Computed values

Crystal; Space group; System; Method; Remark; Result; measured
Li2ZrN2; P-3m1, No. 164; -; GW (G0W0@PBE); -; computed band gap 2.44 eV; -
MgZn2O3; P3m1, No. 156; under biaxial strain of +1.5% in the (0001) plane, other dimensions fixed; HSE06@PBE; -; computed minimum direct band gap 2.858 eV; MgZn2O3 (alloy, P63mc): band gap = 3.99 eV (film, optical transmission)
β-Li2SO4; -; -2.25% strain applied along the [010] axis; PBEsol; doubtful; hole effective mass mh* harmonically averaged over directions 5.870 m_0; -
Sn3GeO8; P2; +2% uniaxial strain along [010], other dimensions held; MACE-MPA-0 (machine-learned potential); -; "energy difference ΔE with respect to the unstrained lattice 3.868 meV/atom; tension-positive uniaxial stress 5.256 GPa"; -
In; R-3m; -; r2SCAN+D3(BJ); -; V/N 26.2 Å³ per atom; In (I4/mmm): volume = 25.49 Å³/atom (diffraction)
NaCu4CrF12; Cmmm, No. 65; -; r²SCAN; -; largest on-site spin moment 2.880 μB; -
CuSe2O5; C2/c, No. 15; (010)-plane biaxial strain: +1.5%; SevenNet-0+D3(BJ) (machine-learned potential); not the ground state; "energy difference ΔE with respect to the unstrained lattice 0.588 meV/atom; average of the two in-plane principal stresses (tension taken as positive) 0.437 GPa"; -
D019 Ti3In; P63/mmc; -; PBEsol; -; "density 6.158 g cm⁻³; mean nearest-neighbour (NN) spacing 2.891 Å; lattice parameter along the a axis 5.832 Å; cell parameter along the c axis 4.731 Å; average distance from the In site to its 12 nearest neighbors 2.915 Å"; a = 5.85 Å (Ni3Sn type)